First-principles data

K6AlMoO4F7 (P3m1) was studied in r2SCAN, where its energy of formation equals -2.93 eV per atom.
Within r2SCAN, BaFeN2 (I-42d) is found to have a largest atomic moment of 2.27 μB, a magnetisation of 0.00 T, a size of the spin polarisation at Fermi level of 0.0 % and a lead of parallel spins over the best other order of -308 meV per magnetic atom.
Within PBE, KMnSb (P4/nmm) is found to have an energy of formation of -0.24 eV per atom.
Within r2SCAN, B2 LuIr is found to have a density of 16.43 g/cm³, an energy above competing phases of -99 meV/atom, a cohesive energy of 6.74 eV/atom and a states at Fermi level of 0.31 per eV per atom.
Within r2SCAN, Zn2Co3Se5 (I-4m2) is found to have an energy of formation of -0.52 eV per atom.
ThFe2Ge2 (I4/mmm) was studied in r2SCAN, where its volume equals 17.8 Å³ per atom.
Within r2SCAN, YZnAsO (R-3m) is found to have a density of 5.85 g/cm³, an energy above competing phases of 9 meV/atom and a cohesive energy of 4.84 eV/atom.
Within r2SCAN, LiF (R-3m) is found to have a volume of 8.0 Å³ per atom. In experiments on LiF (Fm-3m), the volume is 8.17 Å³/atom (diffraction).
Within HSE06, cubic LaAlO3 (Pm-3m) is found to have a calculated band gap of 4.86 eV. In the lab, LaAlO3 (R-3c) shows a band gap of 5.6 eV (single crystal, optical measurement).
SrCo3O4 (I-42m) was studied in r2SCAN, where its calculated band gap equals 0.67 eV.
MnAs (P63/mmc) was studied in r2SCAN, where its energy of formation equals -0.42 eV per atom. In experiments on MnAs (hexagonal, P63/mmc), the formation enthalpy is -0.295 eV/atom (298 K).
ScNi4B (P-6m2) was studied in r2SCAN, where its density equals 6.97 g/cm³, its energy above competing phases equals 219 meV/atom, its cohesive energy equals 5.05 eV/atom and its states at Fermi level equals 0.73 per eV per atom.
CsCoF3 (R-3m) was studied in r2SCAN, where its net moment equals 0.00 μB per atom.
Within r2SCAN, Ag6Mo2O7ClF3 (P3m1) is found to have a density of 6.11 g/cm³, an energy above competing phases of -14 meV/atom and a cohesive energy of 4.15 eV/atom.
CrMoO3 (R-3) was studied in HSE06, where its net moment equals 0.00 μB per atom.
Sr2Co2O5 (Ima2) was studied in r2SCAN (remark: the magnetic order is undecided), where its net moment equals 0.10 μB per atom.
Within r2SCAN, Mn2VAl (Fm-3m) is found to have a density of 5.62 g/cm³, an energy above competing phases of -32 meV/atom, a cohesive energy of 4.04 eV/atom and a states at Fermi level of 0.42 per eV per atom.
Within r²SCANh, Be2CoS3 (I-4m2) is found to have a net moment of 0.00 μB per atom.
Within r2SCAN, LaMnSiF (P4/mmm) is found to have a strain at the best match to Fe(001) that keeps its symmetry of 1.4 %, a smallest cell that fits Fe(001) within 2% of 16 Å², a strain at the best simple match to Fe(001) that keeps its symmetry of 1.4 % and a strain at the best simple match to Fe(001) of 1.4 %.
Li2ThO3 (Immm) was studied in r2SCAN, where its density equals 7.35 g/cm³ and its cohesive energy equals 5.79 eV/atom.
Ba2TcO4 (I4/mmm) was studied in r2SCAN, where its energy of formation equals -2.57 eV per atom.
Within r2SCAN, Mn4Co7Si4 (P-43m) is found to have an energy of formation of -0.41 eV per atom.
Within HSE06, PbFCl-type YSF is found to have a calculated band gap of 2.28 eV.
Within r2SCAN, Ni2B (I4/mcm) is found to have a volume of 8.5 Å³ per atom. Measurements on it find a volume of 8.82 Å³/atom (diffraction).